Simulation summary

## F8 Mn3 O1 [P-1]
HSE results
calculated minimum vertical gap between the valence and conduction bands: 2.01 eV

## Ba3 La1 O12 Re1 W1 Zn1 [R3m]
HSE results
calculated minimum vertical gap between the valence and conduction bands: 3.65 eV
calculated energy gap including spin-orbit interaction: 3.53 eV
calculated minimum direct band gap with spin-orbit coupling: 3.59 eV

## wolframite-type GaTaO4
HSE results
calculated minimum vertical gap between the valence and conduction bands: 5.38 eV
calculated energy gap including spin-orbit interaction: 5.17 eV
calculated minimum direct band gap with spin-orbit coupling: 5.37 eV
measured: band gap = 4.61 eV (powder, diffuse reflectance)

## C30H28N2NiS4 [P-1]
HSE results
calculated minimum vertical gap between the valence and conduction bands: 3.62 eV
calculated energy gap including spin-orbit interaction: 3.58 eV

## potassium actinium scandium sulfide (K3Ac2ScS6) [C2/m]
HSE results
calculated minimum vertical gap between the valence and conduction bands: 3.61 eV
calculated energy gap including spin-orbit interaction: 3.36 eV
calculated minimum direct band gap with spin-orbit coupling: 3.53 eV

## Cu1 Ge2 O8 Y2 [Cm]
HSE results
calculated minimum vertical gap between the valence and conduction bands: 4.03 eV

## europium tungsten oxide (EuWO4) [I4_1/a]
r²SCAN results
calculated minimum vertical gap between the valence and conduction bands: 0.26 eV
calculated energy gap including spin-orbit interaction: 0.14 eV

## Mg2GeSe4 [I-42m]
HSE results
calculated minimum vertical gap between the valence and conduction bands: 3.19 eV
calculated energy gap including spin-orbit interaction: 2.58 eV
measured: Mg2GeSe4 (orthorhombic, Pnma): band gap = 2.02 eV (single crystal)

## Fe4ZnGa11 intermetallic [P2/m]
r²SCAN results
calculated minimum vertical gap between the valence and conduction bands: 0.13 eV

## C22H24N2NiO8 [P-1]
HSE results
calculated minimum vertical gap between the valence and conduction bands: 3.08 eV

## cobalt gold fluoride (CoAuF6) [P-1]
HSE results
calculated minimum vertical gap between the valence and conduction bands: 3.36 eV
calculated energy gap including spin-orbit interaction: 3.29 eV

## C18H15NO5 [Cc]
r2SCAN+rVV10 results
calculated minimum vertical gap between the valence and conduction bands: 3.22 eV